First-principles data

- intermetallic KAu₄In₆ (P6̄m2): r2SCAN meta-GGA atomic volume 23 Å³/atom [measured: volume 22.70 Å³/atom (293 K, diffraction)]
- intermetallic CaMgCo₂Al₈ (Cmmm), -1% (001) biaxial strain: DFT (PBE) atomic volume 18 Å³/atom
- thallium lutetium sulfide TlLuS₂ (R3̄m): MACE-MPA-0 (machine-learned potential) atomic volume 25 Å³/atom
- La3Ga (Pm-3m): DFT (PBE) atomic volume 30 Å³/atom
- Ta3Ru2 (P4/mmm), -0.5% biaxial strain in the (100) plane: PET-MAD-S 1.6 (machine-learned potential) atomic volume 16 Å³/atom
- sodium silver bromide NaAg₄Br₅ (C2/m), +1.6% (001) biaxial strain: GFN1-xTB (tight binding) atomic volume 25 Å³/atom
- In₄AlPSb₄ (P4mm), P = 8 GPa: SevenNet-l3i5 (machine-learned potential) atomic volume 22 Å³/atom
- AlBNAs (R3m), -2.25% (101̄0) biaxial strain: DFT (PBEsol) atomic volume 12 Å³/atom
- intermetallic CuIn (R3̄m): PET-OMAD-S (machine-learned potential) atomic volume 17 Å³/atom
- Ag₂ClBr (R3̄m), -1.5% (0001) biaxial strain: GFN1-xTB (tight binding) atomic volume 23 Å³/atom
- rubidium potassium cadmium fluoride RbKCd₂F₆ (Fm3̄m): SevenNet-l3i5 (machine-learned potential) atomic volume 18 Å³/atom
- intermetallic Au₂AgBi (P6̄m2): PBE+D3(BJ) atomic volume 23 Å³/atom
- cobalt distannide (I4/mcm), -1.5% (001) biaxial strain: DFT (PBEsol) atomic volume 17 Å³/atom [measured: unstrained CoSn2 (I4/mcm): volume 18.42 Å³/atom (diffraction)]
- GeSi₁₅ (Amm2): GFN1-xTB (tight binding) atomic volume 22 Å³/atom
- NbWO5 (I4mm): r2SCAN meta-GGA atomic volume 18 Å³/atom
- alpha-cadmium indium selenide, -3.6% [100] uniaxial strain: CHGNet 0.3.0 (machine-learned potential) atomic volume 31 Å³/atom
- NiAs₂O₆ (P3̄1m), +1% (0001) biaxial strain: MACE-MPA-0 (machine-learned potential) atomic volume 10 Å³/atom
- hafnium tin nitride HfSn₂N₄ (P2₁/m), P = 5 GPa: DFT (PBE) atomic volume 16 Å³/atom
- HfNbCN (P6̄m2): DFT-LDA atomic volume 13 Å³/atom
- indium gallium nitride InGa₂N₃ (P3m1): GFN1-xTB (tight binding) atomic volume 14 Å³/atom
- tungsten molybdenum nitride W₃Mo₅N₈ (P3̄m1), -1% [11̄00] uniaxial strain: r2SCAN meta-GGA atomic volume 10 Å³/atom
- Li₂HCl (R3̄m), +1% [11̄00] uniaxial strain: DFT (PBEsol) atomic volume 13 Å³/atom
- CaCd2As2 (P-3m1), -1% biaxial strain in the (0001) plane: PBEsol+D3 atomic volume 23 Å³/atom [measured: unstrained CaCd2As2 (P-3m1): volume 23.99 Å³/atom (diffraction)]
- elemental silver: DFT (PBE) atomic volume 18 Å³/atom [measured: volume 16.87 Å³/atom (diffraction)]
- R8 germanium, -2.25% (112̄0) biaxial strain: Tersoff (force field) atomic volume 20 Å³/atom [measured: unstrained Ge (Fd-3m): volume 22.64 Å³/atom (298 K, diffraction)]
- intermetallic Ru₆Ir (P3̄m1): GFN1-xTB (tight binding) atomic volume 14 Å³/atom
- LiMo3S6 (P-3m1), at 3 GPa: GFN1-xTB (tight binding) atomic volume 16 Å³/atom
- GeSi₂N₄ (Pm), P = 6 GPa: DFT (PBEsol) atomic volume 11 Å³/atom
- gallium indium nitride GaInN₂ (P6̄2m): rev-vdW-DF2 atomic volume 17 Å³/atom
- HgCdSeTe (Amm2): DFT (PBE) atomic volume 29 Å³/atom
- rubidium palladium carbide Rb₂PdC₂ (P3̄m1): AM05 atomic volume 27 Å³/atom [measured: volume 26.30 Å³/atom (diffraction)]
- B3 aluminium phosphide, +1.2% (110) biaxial strain: DFT-LDA atomic volume 20 Å³/atom